Calculated properties

Q: What does HSE06 hybrid DFT give for rhombohedral MgCN2 (R-3m, No. 166) (-1.5% biaxial strain in the (11-20) plane, other dimensions held)?
A: The theoretical energy gap is 5.21 eV.

Task: estimate the r2SCAN meta-GGA result for cubic Cs2RbSbF6 (Fm-3m, No. 225).
Answer: theoretical min. direct gap 4.494 eV

Q: What does DFT-LDA give for tetragonal Sr4ZnCdSi4O2S12 (P-4, No. 81) (+3% uniaxial strain along [100])?
A: The theoretical energy gap is 2.89 eV.

Task: estimate the DFT (PBEsol) result for orthorhombic Na2FeBr4 (Cmmm, No. 65) (spins up-up-down).
Answer: net magnetic moment μ 0.19 Bohr magnetons per atom

Task: estimate the DFT-LDA result for monoclinic MgCrF5 (C2/c, No. 15) (spins parallel).
Answer: max. atomic spin moment ms 2.678 μ_B

Task: estimate the SevenNet-0 (machine-learned potential) result for tetragonal La10Ag8ZnPt (I4/mmm, No. 139) (remark: without LO-TO splitting).
Answer: highest optical phonon frequency at Γ 126 cm⁻¹

Q: What does PET-MAD-S 1.6 (machine-learned potential) give for orthorhombic Ga3AlPSb3 (Pmm2, No. 25) (remark: without LO-TO splitting)?
A: The highest optical phonon frequency at Γ is 372 cm⁻¹.

Q: What does PET-OMat-S (machine-learned potential) give for tetragonal CsKMnCl4Br2 (I-4m2, No. 119)?
A: The E_f is -1.52 eV/atom.

Q: What does r2SCAN+D3(BJ) give for ZrTiMo2S8 (P-6m2)?
A: The E_f is -1.23 eV/atom.

Q: What does WC give for cubic RuH3 (Pm-3m, No. 221)?
A: The average volume per atom is 5.5 Å³ per atom.

Task: estimate the optB88-vdW result for rhombohedral LaYSbBi (R3m, No. 160).
Answer: average volume per atom 33.5 Å³ per atom

Q: What does PBE0 give for BaNiTe2O8 (R-3)?
A: The photon energy at which the absorption coefficient reaches 10 μm⁻¹ is 4.801 eV, the optical reflectance for 589 nm light is 9.775 %, the n at 589 nm is 1.910, the imaginary part of the refractive index at 589 nm is 0.000, the n at 193 nm is 2.055 and the imaginary part of the refractive index at 193 nm is 0.557.

Q: What does TM give for monoclinic Fe2Pt2CuNi2 (C2/m, No. 12)?
A: The density of states within about 0.2 eV of the Fermi energy is 0.798 states/eV per atom, the spin polarisation in the vicinity of the Fermi level is -58.45 % and the max. atomic spin moment ms is 2.854 μ_B.

Task: estimate the SevenNet-l3i5 (machine-learned potential) result for MnRhP (P-62m).
Answer: VRH shear modulus G 34.06 GPa, VRH Young's modulus 96.60 GPa, elastic modulus C11 338.6 GPa, elastic modulus C12 259.2 GPa, elastic modulus C13 119.2 GPa and elastic modulus C33 218.8 GPa

Task: estimate the r2SCAN meta-GGA result for hexagonal FeMg6Ge2 (P-62m, No. 189) (-1.5% biaxial strain in the (11-20) plane).
Answer: theoretical energy gap 0.00 eV

Task: estimate the PET-OMat-S (machine-learned potential) result for monoclinic Y3Cu4Al2 (C2/m, No. 12) (remark: without LO-TO splitting).
Answer: highest optical phonon frequency at Γ 304 cm⁻¹

Q: What does PET-MAD-S 1.6 (machine-learned potential) give for rhombohedral Ge3ZnS4 (R-3m, No. 166)?
A: The E_f is -0.30 eV/atom.

Q: What does PET-OMat-S (machine-learned potential) give for orthorhombic Ta3B4 (Immm, No. 71)?
A: The average volume per atom is 10.4 Å³ per atom.
When it is measured, the volume is 10.30 Å³/atom (diffraction).

Q: What does DFT (PBEsol) give for monoclinic Ba3Cu6SiGe2 (C2/m, No. 12) (+0.75% biaxial strain in the (001) plane)?
A: The density of states within about 0.4 eV of the Fermi energy is 0.432 states/eV per atom and the average in-plane normal stress (+ tensile, − compressive) is 1.416 GPa.

Task: estimate the TASK result for PbSnS2 (Amm2).
Answer: harmonic mean of the directional hole effective masses 0.235 m_e

Q: What does optB88-vdW give for cubic FeIrMnGa (F-43m, No. 216) (remark: doubtful: it includes the strain energy of another functional's geometry)?
A: The E_f is -0.15 eV/atom.

Task: estimate the r2SCAN meta-GGA result for Ag2ZnSiSSe3 (Cm) (+2.4% biaxial strain in the (001) plane).
Answer: strain-induced change in total energy 6.636 meV per atom and average in-plane normal stress (+ tensile, − compressive) 1.933 GPa

Task: estimate the PET-MAD-S 1.6 (machine-learned potential) result for tetragonal AgMg5 (I4/mcm, No. 140).
Answer: elastic modulus C44 18.56 GPa and Poisson's ratio νH in the Hill approximation 0.398

Q: What does r2SCAN meta-GGA give for trigonal TaTi5C4 (P3m1, No. 156)?
A: The E_f is -0.80 eV/atom.

Task: estimate the HSE06 hybrid DFT result for rhombohedral LaAlP2O6 (R-3m, No. 166).
Answer: CBM effective mass 0.59 m_e

Q: What does SevenNet-0+D3(BJ) (machine-learned potential) give for rhombohedral Sc2CF2 (R-3m, No. 166) (+2.25% shear strain between [11-20] and [0001])?
A: The strain-induced change in total energy is 1.024 meV per atom and the τ is 1.091 GPa.

Q: What does HSE06 hybrid DFT give for μ-Fe7Mo6 (remark: doubtful)?
A: The average volume per atom is 13.8 Å³ per atom.

Task: estimate the MACE-MPA-0 (machine-learned potential) result for tetragonal IrAlO4 (P-421m, No. 113).
Answer: average volume per atom 10.1 Å³ per atom

Q: What does HSE06 hybrid DFT give for tetragonal Hf4CoNi3Ge4 (I-42m, No. 121)?
A: The density of states within about 0.4 eV of the Fermi energy is 0.324 states/eV per atom.

Task: estimate the r2SCAN meta-GGA result for orthorhombic In4Bi (Cmce, No. 64) (remark: doubtful).
Answer: density of states within about 0.2 eV of the Fermi energy 0.426 states/eV per atom

Q: What does HSE06 hybrid DFT give for WNiCoCu (F-43m) (remark: doubtful)?
A: The net magnetic moment μ is 0.50 Bohr magnetons per atom.

Q: What does rev-vdW-DF2 give for cubic TiCo4Ni (F-43m, No. 216)?
A: The density of states within about 0.2 eV of the Fermi energy is 1.614 states/eV per atom, the spin polarisation in the vicinity of the Fermi level is -69.70 % and the max. atomic spin moment ms is 1.300 μ_B.